DFT results

Crystal & Symmetry & System & Method & V/N [A^3/atom] & measured \\
\hline
La4C3 & I-43d, cubic & - & PBEsol & 20.4 & - \\
scheelite-type ZrGeO4 & - & (001) plane strained biaxially by +1.5% & PBEsol & 10.6 & unstrained ZrGeO4 (I41/a): volume 10.41 Å³/atom (diffraction) \\
InSi & Cmcm, orthorhombic & - & optB86b-vdW & 22.3 & - \\
ZnAl2Se3Te & P1 & - & PBEsol & 25.2 & - \\
MgCdGe2P3As & P1 & +3% uniaxial strain along [010] & PET-OMAD-S (machine-learned potential) & 22.8 & - \\
SbAsSSe2 & C2/m & - & optB88-vdW & 24.9 & - \\
ordered PtTe1.5S0.5 & P-3m1, trigonal & - & rVV10 & 25.2 & - \\
K4H2ClBr & P2/m, monoclinic & (001) plane strained biaxially by -3% & HSE06 & 27.9 & - \\
Y2In2GaN5 & R-3m & - & AM05 & 12.6 & - \\
D022 TaPd3 & I4/mmm, tetragonal & - & HSE06 & 15.1 & volume 15.01 Å³/atom (diffraction) \\
Y6C3Se2S & C2/m, monoclinic & - & r2SCAN & 19.8 & - \\
Sn2Si3C3 & Pm, monoclinic & - & HSE06 & 14.9 & - \\
L12 TaRh3 & - & uniaxial strain ε = +2.4% along [001] & r²SCAN+rVV10 & 14.5 & unstrained TaRh3 (Pm-3m): volume 14.38 Å³/atom (diffraction) \\
Ga7PSb6 & I-4m2 & - & MACE-MPA-0 (machine-learned potential) & 28.4 & - \\
AgBC4N4 & P-43m, cubic & uniaxial strain ε = -2% along [001] & SevenNet-l3i5 (machine-learned potential) & 19.4 & - \\
Mg2Hg4Se5S & Cm, monoclinic & (100) plane strained biaxially by +0.75% & r2SCAN & 27.9 & - \\